Simulation summary

| formula | symmetry | case | experiment | method | remark | result |
|---|---|---|---|---|---|---|
| ZrMo | Pm-3m | - | - | optB88-vdW | - | volume 18.5 Å³/atom |
| trigonal MgZnSSe | P3m1 | P = 3 GPa | - | MS2 | - | volume 21.8 Å³/atom |
| rhombohedral Sc₂InAlN₄ | R3m | - | - | DFT (LDA) | - | hole mass (harmonic mean over directions) 0.628 m_e |
| trigonal TaTiMo | P3m1 | - | - | DFT (r2SCAN) | - | computed band gap 0.00 eV |
| TiMo2 | I4/mmm | - | - | DFT-PBE | - | bulk modulus 195 GPa |
| T2-MgAl₂C₂ | - | uniaxial [112̄0] strain of +1% | - | HSE03 | - | computed band gap 2.26 eV |
| ScInN2 | R3m | - | - | PET-OMAD-S (machine-learned potential) | - | shear modulus (Hill average) 45.74 GPa; Young's modulus (Hill average) 123.4 GPa; elastic constant C11 215.7 GPa; elastic constant C12 105.8 GPa; elastic constant C13 89.77 GPa; elastic constant C33 226.9 GPa |
| trigonal TiW₃Al₂C₂ | P3m1 | - | - | DFT-PBEsol | - | lattice constant a 2.988 Å; lattice constant c 13.54 Å; density 10.74 g/cm³; mean distance to the nearest neighbour 2.265 Å |
| cubic ordered Cs₀.₂₅K₀.₇₅H | Pm3̄m | - | - | DFT-PBEsol | - | mean electron mass 0.51 m_e |
| w-BN | - | - | BN (P63/mmc): thermal conductivity = 390 W/(m K) (polycrystal, in the basal plane, 295 K, steady state), thermal conductivity = 3.3 W/(m K) (along c, 295 K, thermoreflectance); BN (cubic, F-43m): thermal conductivity = 6 W/(cm K) (300 K) | DFT-PBEsol | - | lowest optical phonon at the zone centre (negative if imaginary) 468.0 cm⁻¹; mean lattice thermal conductivity at 300 K 714.3 W/(m K); lattice thermal conductivity across the c axis at 300 K 728.6 W/(m K); lattice thermal conductivity along the c axis at 300 K 685.8 W/(m K); mean lattice thermal conductivity at 300 K with a single isotope of each element 1329 W/(m K) |
| c-BAs | - | ε_biax = +1.2% in the (110) plane | unstrained BAs (cubic (zinc blende), F-43m): band gap = 1.82 eV (single crystal, 300 K, UV-visible absorption) | GW (G0W0 from PBE) | - | computed band gap 1.68 eV |
| alpha-Tl | - | - | - | DFT-PBE | without LO-TO splitting | top optical phonon 81 cm-1 |